## CdHg2Zn2S5 [R3m]
r2SCAN-L results
hole effective mass (harmonic mean over directions): 0.271 m_e

## trigonal Pb3STe2 [P3m1]
DFT (LDA) results
remark: doubtful
hole effective mass (harmonic mean over directions): 0.252 m_e

## tetragonal RbNa2MnO4 [I-4]
DFT-HSE06 results
hole effective mass (harmonic mean over directions): 3.780 m_e
maximum local spin moment: 1.784 Bohr magnetons

## orthorhombic barium metaniobate [Pmma], -0.8% biaxial strain in the (010) plane
DFT-PBEsol results
hole effective mass (harmonic mean over directions): 1.915 m_e
energy difference ΔE with respect to the unstrained lattice: 2.065 meV atom⁻¹
⟨σ_∥⟩ (tension positive): -2.569 GPa

## orthorhombic InAl5NAs5 [Pmm2]
DFT-r2SCAN results
hole effective mass (harmonic mean over directions): 0.320 m_e
polycrystalline shear modulus in the Voigt-Reuss-Hill approximation: 46.17 GPa
Hill Young's modulus E_H: 117.0 GPa
VRH Poisson's ratio: 0.267
empirical-model Hv: 6.972 GPa

## Ag2TiSe3 [Cmc21]
DFT-PBEsol results
remark: doubtful: the gap is so narrow that the bands may be inverted
hole effective mass (harmonic mean over directions): 0.374 m_e

## rhombohedral Be3Zn4S5Se2 [R3m]
DFT-PBEsol results
hole effective mass (harmonic mean over directions): 0.477 m_e

## tetragonal Cs2NiH4 [I4/mmm]
DFT-PBEsol results
remark: doubtful
hole effective mass (harmonic mean over directions): 7.327 m_e

## rhombohedral K4HgP2 [R-3m], -0.5% biaxial strain in the (11-20) plane
DFT-r2SCAN results
remark: doubtful
hole effective mass (harmonic mean over directions): 2.387 m_e

## rhombohedral Hf3TiO8 [R-3m], at 15 GPa
DFT-PBEsol results
hole effective mass (harmonic mean over directions): 0.732 m_e

## cubic CaLa2O4 [Fd-3m]
DFT-r2SCAN results
hole effective mass (harmonic mean over directions): 2.369 m_e
polycrystalline shear modulus in the Voigt-Reuss-Hill approximation: 36.60 GPa
Hill Young's modulus E_H: 97.47 GPa
single-crystal elastic constant C11: 137.4 GPa
single-crystal elastic constant C12: 75.90 GPa

## rhombohedral Y3AlO6 [R3], at 6 GPa
DFT-r2SCAN results
remark: doubtful
hole effective mass (harmonic mean over directions): 2.180 m_e

## fcc argon [Fm-3m], at 4.5 GPa
HSE06+D3 results
remark: doubtful
hole effective mass (harmonic mean over directions): 1.573 m_e

## triclinic C12H4F4At2O2 [P-1]
rVV10 results
remark: doubtful
hole effective mass (harmonic mean over directions): 3.679 m_e

## gamma-magnesium dihydride
vdW-DF-cx results
hole effective mass (harmonic mean over directions): 1.176 m_e

## orthorhombic Rb2PdS2 [Cmc21]
DFT-PBEsol results
remark: doubtful
hole effective mass (harmonic mean over directions): 1.728 m_e

## monoclinic Be2ZnHg5S8 [C2]
DFT-PBEsol results
hole effective mass (harmonic mean over directions): 0.251 m_e

## trigonal Zr2SnS2Se4 [P3m1]
mBEEF results
hole effective mass (harmonic mean over directions): 0.330 m_e

## GaBN2 [P-6m2], at 4 GPa
TASK results
remark: doubtful
hole effective mass (harmonic mean over directions): 0.507 m_e

## monoclinic silicon dioxide [P21/c]
DFT-r2SCAN results
hole effective mass (harmonic mean over directions): 3.303 m_e

## 3R-tungsten disulphide, +4.5% shear strain between [1-100] and [11-20]
DFT (LDA) results
hole effective mass (harmonic mean over directions): 0.729 m_e
energy difference ΔE with respect to the unstrained lattice: 11.00 meV atom⁻¹
shear stress σ_s: 4.621 GPa
measured: WS2 (single-layer 2H, P63/mmc): hole mass = 0.45 m_e (monolayer, doped, 85 K, ARPES)

## trigonal ScIn5B2N8 [P3m1]
DFT-PBEsol results
remark: doubtful: the gap is so narrow that the bands may be inverted
hole effective mass (harmonic mean over directions): 0.209 m_e

## monoclinic Na3Mn2BiO6 [C2]
DFT-r2SCAN results
remark: doubtful
hole effective mass (harmonic mean over directions): 1.927 m_e

## orthorhombic AlB2N2As [Fmm2]
r2SCAN+rVV10 results
hole effective mass (harmonic mean over directions): 0.639 m_e

## orthorhombic Ga4AlB3P8 [Pmm2]
DFT-PBEsol results
remark: doubtful: the gap is so narrow that the bands may be inverted
hole effective mass (harmonic mean over directions): 0.256 m_e

## monoclinic Bi2InS4I [C2/m]
HLE17 results
remark: doubtful
hole effective mass (harmonic mean over directions): 0.914 m_e

## cubic PO2 [Im-3]
r2SCAN+D3(BJ) results
hole effective mass (harmonic mean over directions): 2.971 m_e
median energy of optical excitations: 8.455 eV

## Cd5HgS3Te3 [Cm]
HLE17 results
hole effective mass (harmonic mean over directions): 0.351 m_e

## rhombohedral ZnH12TeO9 [R3]
TASK results
remark: doubtful
hole effective mass (harmonic mean over directions): 3.645 m_e

## carbon dioxide-III [Cmce], at 2 GPa
r2SCAN+D3(BJ) results
hole effective mass (harmonic mean over directions): 2.383 m_e

## orthorhombic AlGaS2Te [Pmm2], +4.5% shear strain between [100] and [001]
TM results
hole effective mass (harmonic mean over directions): 2.106 m_e

## rhombohedral SrGeF [R-3m]
DFT-r2SCAN results
hole effective mass (harmonic mean over directions): 0.870 m_e
polycrystalline shear modulus in the Voigt-Reuss-Hill approximation: 38.42 GPa
Hill Young's modulus E_H: 95.43 GPa
VRH Poisson's ratio: 0.242
longitudinal sound velocity v_l (polycrystalline): 4.874 km s⁻¹